- monoclinic magnesium tetrafluoroborate (C2/m): a learned potential, harmonic, on a structure that the potential relaxed and DFT didn't minimum optical mode frequency at Γ from a machine-learning force field (MLFF, imaginary modes negative) 28 cm^-1, MLIP highest zone-center phonon frequency without the non-analytical correction 1265 cm^-1, lowest cell-doubling zone-boundary phonon frequency (MLIP, imaginary modes shown as negative) 36 cm^-1, largest imaginary phonon frequency from a machine-learning potential (given as negative, 0 if none) 0 cm^-1, highest phonon wavenumber calculated with a machine-learning force field 1345 cm^-1, average phonon frequency from a machine-learning interatomic potential 464 cm^-1
- cubic sodium peroxide (Pa-3): a learned potential, harmonic, on a structure that the potential relaxed and DFT didn't minimum optical mode frequency at Γ from a machine-learning force field (MLFF, imaginary modes negative) -106 cm^-1, MLIP highest zone-center phonon frequency without the non-analytical correction 863 cm^-1, lowest cell-doubling zone-boundary phonon frequency (MLIP, imaginary modes shown as negative) -99 cm^-1, largest imaginary phonon frequency from a machine-learning potential (given as negative, 0 if none) -106 cm^-1, highest phonon wavenumber calculated with a machine-learning force field 863 cm^-1 [measured: NaO (P-62m): highest zone-centre phonon = 793 cm⁻¹ (powder, Raman spectroscopy)]
- monoclinic Ga3BN4 (Cm): a learned potential, harmonic, on a structure that the potential relaxed and DFT didn't minimum optical mode frequency at Γ from a machine-learning force field (MLFF, imaginary modes negative) 52 cm^-1, MLIP highest zone-center phonon frequency without the non-analytical correction 843 cm^-1, lowest cell-doubling zone-boundary phonon frequency (MLIP, imaginary modes shown as negative) -137 cm^-1, largest imaginary phonon frequency from a machine-learning potential (given as negative, 0 if none) -137 cm^-1, highest phonon wavenumber calculated with a machine-learning force field 1000 cm^-1
- cubic Ca24Sn3TeO32 (Pm-3m): a learned potential, harmonic, on a structure that the potential relaxed and DFT didn't minimum optical mode frequency at Γ from a machine-learning force field (MLFF, imaginary modes negative) 60 cm^-1, MLIP highest zone-center phonon frequency without the non-analytical correction 566 cm^-1, lowest cell-doubling zone-boundary phonon frequency (MLIP, imaginary modes shown as negative) 50 cm^-1, largest imaginary phonon frequency from a machine-learning potential (given as negative, 0 if none) 0 cm^-1, highest phonon wavenumber calculated with a machine-learning force field 600 cm^-1, average phonon frequency from a machine-learning interatomic potential 311 cm^-1